DFT results

- MnP-type CoAs: GGA-PBE density 8.275 g/cm³, mean distance to the nearest neighbour 2.307 Å, lattice constant a 5.316 Å, lattice constant b 3.472 Å, lattice constant c 5.821 Å, mean distance from the Co site to its 6 nearest neighbours 2.413 Å [expt.: density = 8.22 g/cm³ (300 K), a = 5.28 Å (orthorhombic MnP-type, 300 K, Pnma setting, powder XRD, on the paper's own axes)]
- Ga1 Na1 Se1 Te1 (P6̄m2): PBE+D3(BJ) density 4.207 g/cm³, mean distance to the nearest neighbour 2.650 Å, mean distance from the Na site to its 4 nearest neighbours 2.840 Å
- Sb (P6₃/mmc): r²SCAN density 6.790 g/cm³, mean distance to the nearest neighbour 3.124 Å, lattice constant a 4.124 Å, lattice constant c 4.043 Å, shortest distance from Sb to another atom 3.124 Å [expt.: a = 3.33, c = 5.23 Å (diffraction); Sb (trigonal, R-3m): density = 6.691 g/cm³ (single crystal, 298 K)]
- Co1 La2 O6 Zr1 (Fm3̄m): GGA-PBE (remark: not the ground state) density 6.578 g/cm³
- CdMg4S5 (R3m): r²SCAN density 2.654 g/cm³, mean distance to the nearest neighbour 2.456 Å, lattice constant a 4.040 Å, lattice constant c 49.12 Å, mean distance from the Mg site to its 4 nearest neighbours 2.454 Å
- ordered In₀.₅Al₀.₅As₀.₅Sb₀.₅ (Pmm2): GGA-PBEsol density 4.930 g/cm³, mean distance to the nearest neighbour 2.584 Å, lattice constant a 4.297 Å, lattice constant b 4.341 Å, lattice constant c 6.112 Å, mean distance from the Al site to its 4 nearest neighbours 2.583 Å
- FeB-type YCu (Pnma): GGA-PBEsol density 6.109 g/cm³, mean distance to the nearest neighbour 2.712 Å, lattice constant a 7.061 Å, lattice constant b 4.417 Å, lattice constant c 5.315 Å, mean distance from the Cu site to its 2 nearest neighbours 2.612 Å [expt.: a = 7.094 Å (neutron diffraction, on the paper's own axes)]
- Cd2 Mg1 S3 (Imm2): GGA-PBEsol density 3.983 g/cm³, mean distance to the nearest neighbour 2.470 Å, lattice constant a 4.090 Å, lattice constant b 12.24 Å, lattice constant c 5.753 Å, mean distance from the S site to its 4 nearest neighbours 2.499 Å
- O4 Si1 Zn2 (I4/mmm): GGA-PBE density 5.544 g/cm³, mean distance to the nearest neighbour 1.819 Å, lattice constant a 3.526 Å, mean distance from the Zn site to its first shell of neighbours 1.926 Å [expt.: O4 Si1 Zn2 (willemite, R-3): density = 4 g/cm³ (specific gravity of mineral)]
- Hg2STe (R3m): GGA-PBEsol density 7.775 g/cm³, lattice constant a 4.384 Å, mean distance from the Hg site to its 4 nearest neighbours 2.695 Å
- C1 Mn3 Ni1 (P4/mmm): GGA-PBEsol (remark: doubtful) density 7.446 g/cm³, mean distance to the nearest neighbour 2.025 Å, lattice constant a 3.756 Å, lattice constant c 3.724 Å, mean distance from the C site to its 6 nearest neighbours 1.873 Å
- Co1 Cu1 Pd1 Sn1 (P3m1): GGA-PBEsol density 9.108 g/cm³, mean distance to the nearest neighbour 2.431 Å, lattice constant a 3.876 Å, lattice constant c 4.870 Å, mean distance from the Pd site to its 6 nearest neighbours 2.535 Å
- Nb3 Sb1 (Pm3̄n), -1.6% equibiaxial strain in (001): GGA-PBEsol density 9.465 g/cm³, mean distance to the nearest neighbour 2.663 Å, shortest distance from Nb to its first shell of neighbours 2.560 Å, longest distance from Nb to its first shell of neighbours 3.220 Å, strain normal to the (001) plane 1.166 % [expt.: unstrained Nb3 Sb1 (β-W, Pm-3n): density = 9.126 g/cm³]
- Ag (Fm3̄m): GGA-PBEsol density 10.74 g/cm³, mean distance to the nearest neighbour 2.867 Å, lattice constant a 4.055 Å, mean distance from the Ag site to its 12 nearest neighbours 2.867 Å [expt.: density = 10.53 g/cm³ (fcc), a = 4.08 Å (cubic, 300 K)]
- Al1 La2 O6 Y1 (P4/mmm): r²SCAN density 6.069 g/cm³, mean distance to the nearest neighbour 2.112 Å, lattice constant a 4.116 Å, lattice constant c 7.910 Å, mean distance from the Y site to its 6 nearest neighbours 2.101 Å
- Co4 Ge4 Hf1 Ta1 (Cmmm): GGA-PBEsol density 10.72 g/cm³, mean distance to the nearest neighbour 2.387 Å, lattice constant a 5.247 Å, lattice constant b 9.965 Å, lattice constant c 5.248 Å, mean distance from the Ta site to its 16 nearest neighbours 2.991 Å
- rock salt CdS (Fm3̄m): GGA-PBEsol density 6.075 g/cm³, mean distance to the nearest neighbour 2.703 Å, lattice constant a 5.406 Å, mean distance from the Cd site to its 6 nearest neighbours 2.703 Å [expt.: a = 5.464 Å (powder); CdS (P63mc): density = 4.9 g/cm³]
- SrTi2SnO6 (P4/mmm): r²SCAN density 5.499 g/cm³, mean distance to the nearest neighbour 2.119 Å, lattice constant a 3.916 Å, lattice constant c 7.839 Å, mean distance from the Sn site to its 12 nearest neighbours 2.781 Å
- Cu1 Mn1 Pt1 (P3m1): GGA-PBEsol (remark: not the ground state) density 12.96 g/cm³, mean distance to the nearest neighbour 2.586 Å, lattice constant a 2.703 Å, lattice constant c 6.351 Å, mean distance from the Mn site to its 12 nearest neighbours 2.654 Å
- Ge4Sn (C2/m): GGA-PBEsol density 5.413 g/cm³, mean distance to the nearest neighbour 2.494 Å, lattice constant a 13.73 Å, lattice constant b 4.139 Å, lattice constant c 10.13 Å, β of the conventional cell 119.3 °
- Ni1 Pt1 (Pm3̄m): GGA-PBEsol density 16.54 g/cm³, mean distance to the nearest neighbour 2.548 Å, lattice constant a 2.943 Å, shortest distance from Pt to another atom 2.548 Å
- Cs2KYCl6 (Fm-3m): GGA-PBEsol density 2.958 g/cm³, mean distance to the nearest neighbour 2.899 Å, lattice constant a 11.09 Å, mean distance from the Y site to its 6 nearest neighbours 2.601 Å [expt.: a = 11.128 Å (elpasolite (cubic K2NaAlF6 type), powder X-ray diffraction)]
- Ga3 O6 Sc1 (Cm): GGA-PBEsol (remark: doubtful) density 5.490 g/cm³, lattice constant a 11.14 Å, lattice constant c 6.469 Å, β of the conventional cell 105.8 °
- ordered PbTi₀.₅Hf₀.₅O₃ (P4/mmm): GGA-PBE density 9.091 g/cm³, mean distance to the nearest neighbour 2.171 Å, lattice constant a 5.734 Å, lattice constant c 4.094 Å, mean distance from the Hf site to its 6 nearest neighbours 2.074 Å
- Ba1 Cd1 Mg1 O6 Te1 (F4̄3m): GGA-PBEsol density 6.582 g/cm³, mean distance to the nearest neighbour 2.115 Å, lattice constant a 7.949 Å, mean distance from the Cd site to its 12 nearest neighbours 2.811 Å
- Cs1 Ge1 I6 Rb1 (F4̄3m): GGA-PBEsol density 4.912 g/cm³, mean distance to the nearest neighbour 3.039 Å, lattice constant a 11.25 Å, mean distance from the Ge site to its 6 nearest neighbours 2.771 Å
- Al4AsSb3 (P-43m): GGA-PBEsol density 4.138 g/cm³, mean distance to the nearest neighbour 2.563 Å, lattice constant a 6.037 Å, mean distance from the Al site to its 4 nearest neighbours 2.615 Å
- Cd1 O2 Sn1 (Cmc2₁): rVV10 density 6.885 g/cm³, mean distance to the nearest neighbour 2.159 Å, lattice constant a 4.599 Å, lattice constant b 5.109 Å, lattice constant c 10.80 Å, mean distance from the Cd site to its 4 nearest neighbours 2.365 Å
- B1 Ni2 (I4/mcm): LDA density 8.568 g/cm³, mean distance to the nearest neighbour 2.091 Å, lattice constant a 4.878 Å, lattice constant c 4.176 Å, mean distance from the Ni site to its 15 nearest neighbours 2.422 Å [expt.: density = 8.05 g/cm³ (tetragonal, theoretical density), a = 4.99 Å]
- Sc2AlN3 (C2/c): GGA-PBE density 4.143 g/cm³, mean distance to the nearest neighbour 2.140 Å, lattice constant a 5.356 Å, lattice constant b 9.372 Å, lattice constant c 5.359 Å, β of the conventional cell 108.7 °
- cubic InP (F4̄3m), +0.5% equibiaxial strain in (001): GGA-PBE density 4.556 g/cm³, mean distance to the nearest neighbour 2.584 Å, shortest distance from In to its first shell of neighbours 2.584 Å, longest distance from In to its first shell of neighbours 2.584 Å, strain normal to the (001) plane -0.527 % [expt.: unstrained InP (F-43m): density = 4.81 g/cm³]
- C2 Cr2 Ta1 Ti1 (P4mm): GGA-PBEsol density 8.998 g/cm³, mean distance to the nearest neighbour 2.000 Å, lattice constant a 3.058 Å, lattice constant c 7.040 Å, mean distance from the Ta site to its 5 nearest neighbours 2.159 Å